C10H10Br2N2 (space group P-1, #2) was studied in HSE06+D3(BJ), where its calculated VBM–CBM gap equals 2.27 eV.
ordered ZnSn0.75Si0.25P2 (space group C2, #5) ((001) in-plane biaxial strain of +1.2%) was studied in DFT-HSE06, where its calculated VBM–CBM gap equals 1.85 eV.
ordered AlP0.5Sb0.5 (space group I-42d, #122) (under uniaxial strain of -2.4% in the [100] direction, other dimensions fixed) was studied in GLLB-SC, where its calculated VBM–CBM gap equals 2.03 eV.
Within DFT-PBEsol, CaLa3Ni2Si2 (space group P1, #1) is found to have a calculated VBM–CBM gap of 0.00 eV.
Within DSH, Na2LiCu3C6 (space group R32) is found to have a calculated VBM–CBM gap of 4.18 eV.
TiVMo2O6 (space group R3) (-1% uniaxial strain along [0001]) was studied in DFT-HSE06 (remark: doubtful), where its calculated VBM–CBM gap equals 0.00 eV.
Within SCAN, AlIrMgRh (space group F-43m, #216) ((001) biaxial strain, ε∥ = +3%, ε⊥ = 0) is found to have a calculated VBM–CBM gap of 0.00 eV.
Cu4MoNi3 (space group P-4m2, #115) was studied in DFT-PBEsol, where its calculated VBM–CBM gap equals 0.00 eV.
Al2Co2Si (space group P-3m1, #164) was studied in SCAN, where its calculated VBM–CBM gap equals 0.00 eV.
Within TASK, Ag2CdSnS2Se2 (space group P1) is found to have a calculated VBM–CBM gap of 0.41 eV.
Ag2GeSe4Zn (space group Pmn2_1, #31) was studied in evGW0@r2SCAN, where its calculated VBM–CBM gap equals 1.01 eV.
O4SiZn2 phase II (under uniaxial strain of -3% in the [001] direction, other dimensions fixed) was studied in DFT-PBEsol, where its calculated VBM–CBM gap equals 2.84 eV. Experiment gives unstrained O4SiZn2 (willemite, R-3) a band gap of 5.4 eV.
Within HISS, AuC2GeMo4 (space group P-6m2, #187) (under uniaxial strain of -2.4% in the [11-20] direction, other dimensions fixed) is found to have a calculated VBM–CBM gap of 0.00 eV.
ordered K0.5Rb0.5SeO4F (space group P1, #1) ((010) in-plane biaxial strain of -1%) was studied in DFT-PBEsol, where its calculated VBM–CBM gap equals 3.02 eV.
Bi2Hf3Sb (space group Cmcm, #63) was studied in DFT-HSE06, where its calculated VBM–CBM gap equals 0.00 eV.
Within DD-r2SCANH, LaMg2O6Ta (space group R-3, #148) is found to have a calculated VBM–CBM gap of 6.83 eV.
ordered InAs0.5Sb0.5 (space group Pmn2_1, #31) was studied in DFT-HSE06, where its calculated VBM–CBM gap equals 0.00 eV. When InAs0.5Sb0.5 (alloy, zinc blende, F-43m) is measured, the band gap is 0.11 eV (film, 5 K, magneto-infrared transmission).
Within TPSSh, Cl5Rb2SbSe (space group I4mm, #107) (+3.38% shear deformation between [110] and [001]) is found to have a calculated VBM–CBM gap of 1.08 eV.
Within HSE12s, C4OS5 (space group Pc) is found to have a calculated VBM–CBM gap of 2.35 eV.
Within DD-PBE0, MnNa2S4Sn (space group I-4, #82) is found to have a calculated VBM–CBM gap of 2.77 eV. In experiments on NaSn0.5Mn0.5S2 (alloy, trigonal, R-3m), the band gap is 0.7 eV.
Au2BaSi (space group R3m, #160) was studied in HISS, where its calculated VBM–CBM gap equals 0.00 eV.
PuPt2 (space group Fd-3m) was studied in DFT-PBEsol, where its calculated VBM–CBM gap equals 0.00 eV. As measured, it has a band gap of 0 eV (MgCu2 type, metallic, no gap).
SbTeU (space group I4/mmm, #139) was studied in HSE03, where its calculated VBM–CBM gap equals 0.00 eV. When SbTeU (P4/nmm) is measured, the band gap is 0 eV (a metal, no gap).
Within rev-vdW-DF2, O (space group P4_2/mnm, #136) (external pressure of 4 GPa) is found to have a calculated VBM–CBM gap of 0.00 eV.
H6Mg2Ru (space group Fm-3m, #225) (external pressure of 6 GPa) was studied in PBEsol+DMFT, where its calculated VBM–CBM gap equals 3.19 eV.
ScPt3Ge (space group P4mm) was studied in DFT-HSE06, where its calculated VBM–CBM gap equals 0.00 eV.
Within DFT-PBEsol, ordered LaScHf0.5Zr0.5Pt2 (space group C222, #21) (+6.75% shear deformation between [100] and [001]) is found to have a calculated VBM–CBM gap of 0.00 eV.
HfSTe (space group R-3m) was studied in r2SCAN+rVV10 (remark: doubtful: the gap is so narrow that the bands may be crossed or inverted), where its calculated VBM–CBM gap equals 0.06 eV.
Within DFT-r2SCAN, GaIr3 (space group Fm-3m, #225) is found to have a calculated VBM–CBM gap of 0.00 eV.
NbNi2 (space group Immm) (+3.6% shear strain between [001] and [100]) was studied in DFT-r2SCAN, where its calculated VBM–CBM gap equals 0.00 eV.
Within rSCAN, A15 Nb3Si (space group Pm-3n) (-1.2% biaxial strain in the (111) plane) is found to have a calculated VBM–CBM gap of 0.00 eV. When unstrained Nb3Si (A15, Pm-3n) is measured, the band gap is 0 eV (a metal, no gap).
Within PBE0, Ag2RaSe4Si (space group I222, #23) is found to have a calculated VBM–CBM gap of 2.11 eV.